We ran CHGNet 0.3.0 (machine-learned potential) on BaMnWHfO6 (F-43m) and found that its atomic volume is 13.7 Å3/atom.
When ordered Ga0.5Al0.5Sb0.25As0.75 (Fmm2) is calculated with PET-MAD-S 1.6 (machine-learned potential), the atomic volume is 24.3 Å3/atom.
When ordered Sn0.3Si0.7 (R3m) (under uniaxial strain of +2% in the [11-20] direction) is calculated with DFT (PBEsol), the atomic volume is 24.2 Å3/atom.
We ran DFT (PBEsol) on ordered Ta0.5Nb0.5C (P-6) and found that its atomic volume is 11.9 Å3/atom.
When ordered GaP0.2As0.8 (R3m) (ε_biax = +1% in the (0001) plane) is calculated with GFN1-xTB (tight binding), the atomic volume is 24.0 Å3/atom.
When the Mn-Fe-Pt-Pd compound MnFe6Pt2Pd (P4mm) (under uniaxial strain of +0.5% in the [001] direction) is calculated with SevenNet-l3i5 (machine-learned potential) (remark: doubtful: it relaxed to a cell whose proportions differ from the given one's by over 8%), the atomic volume is 12.7 Å3/atom.
When anatase-type SnO2 (I41/amd) (+1.2% biaxial strain in the (001) plane) is calculated with PET-OMat-S (machine-learned potential), the atomic volume is 14.4 Å3/atom. Experimentally, unstrained SnO2 (P42/mnm) has a volume of 11.92 Å³/atom (diffraction).
We ran PET-OMat-S+D3(BJ) (machine-learned potential) on Li2AsPS6 (Cm) and found that its atomic volume is 19.8 Å3/atom.
When NaICl2 (R-3m) is calculated with DFT (PBEsol), the atomic volume is 29.3 Å3/atom.
We ran AM05 on ordered Mg0.5Zn0.5O (Pmc21) (under uniaxial strain of +1% in the [100] direction) and found that its atomic volume is 12.0 Å3/atom.
When MoPAs (Cmc21) (under uniaxial strain of +3.6% in the [100] direction) is calculated with DFT (r2SCAN), the atomic volume is 16.1 Å3/atom.
When zinc blende HfN is calculated with optB88-vdW, the atomic volume is 14.7 Å3/atom. Experimentally, HfN (Fm-3m) has a volume of 11.53 Å³/atom (diffraction).
When the Pb-Ga compound PbGa (I-4m2) is calculated with PET-MAD-S 1.6 (machine-learned potential), the atomic volume is 26.0 Å3/atom.
When indium gallium magnesium oxide (InGaMgO4) (R3m) (ε_biax = +3% in the (0001) plane) is calculated with DFT (PBEsol), the atomic volume is 12.1 Å3/atom.
When Ta3Nb2C5 (C2/m) (-1% uniaxial strain along [010]) is calculated with DFT (r2SCAN), the atomic volume is 11.1 Å3/atom.
We ran DFT (r2SCAN) on Sr2OBr2 (Cmmm) and found that its atomic volume is 26.7 Å3/atom.
When Ge2As2Te5 (P-3m1) is calculated with rev-vdW-DF2, the atomic volume is 27.6 Å3/atom.
When Ti (Fm-3m) is calculated with DFT (PBEsol), the atomic volume is 16.8 Å3/atom. In the lab, Ti (P63/mmc) shows a volume of 17.66 Å³/atom (diffraction).
We ran DFT (PBEsol) on copper sulfide (Cu2S) (Pn-3m) and found that its atomic volume is 19.2 Å3/atom. Experiment gives Cu2S (P43212) a volume of 15.02 Å³/atom (diffraction).
We ran rVV10 on CsCl-type PbSe and found that its atomic volume is 27.6 Å3/atom. When PbSe (Fm-3m) is measured, the volume is 28.71 Å³/atom (diffraction).
We ran DFT (PBEsol) on manganese cadmium telluride (Mn5CdTe) (P4/mmm) and found that its atomic volume is 15.6 Å3/atom.
When ordered BaZr0.5Ti0.5O3 (P4/mmm) (under uniaxial strain of +4.5% in the [001] direction) is calculated with DFT (LDA), the atomic volume is 13.6 Å3/atom.
We ran DFT (PBEsol) on tantalum tungsten molybdenum nitride (TaWMo2N4) (P3m1) (under uniaxial strain of -1% in the [0001] direction) and found that its atomic volume is 10.0 Å3/atom.
We ran MACE-MPA-0 (machine-learned potential) on the Ti-Ta compound TiTa2 (Fd-3m) and found that its atomic volume is 19.2 Å3/atom.
We ran rSCAN on rhenium nickel arsenide (ReNiAs) (F-43m) and found that its atomic volume is 14.8 Å3/atom.
When cubic perovskite RbSnI3 is calculated with DFT (PBEsol), the atomic volume is 46.5 Å3/atom. When RbSnI3 (Pnma) is measured, the volume is 41.84 Å³/atom (diffraction).
When Ag3BSe3 (R-3c) is calculated with SevenNet-0 (machine-learned potential) (remark: doubtful: it relaxed to a cell whose proportions differ from the given one's by over 8%), the atomic volume is 24.5 Å3/atom.
When BiSbTe3 (R-3m) is calculated with PBE+D3(BJ), the atomic volume is 32.5 Å3/atom.
We ran PET-MAD-S 1.6 (machine-learned potential) on ordered Cd0.5Zn0.5O (P3m1) and found that its atomic volume is 13.9 Å3/atom.
When PtSnWS6 (P3m1) is calculated with rev-vdW-DF2, the atomic volume is 19.9 Å3/atom.
When GeO2 (P63/mmc) is calculated with CHGNet 0.3.0+D3(BJ) (machine-learned potential), the atomic volume is 21.0 Å3/atom. In experiments on GeO2 (P42/mnm), the volume is 9.23 Å³/atom (diffraction).
When Ag3Sb (P-6m2) (+1% biaxial strain in the (0001) plane) is calculated with DFT (PBEsol), the atomic volume is 19.4 Å3/atom. When unstrained Ag3Sb (Pmm2) is measured, the volume is 18.93 Å³/atom (diffraction).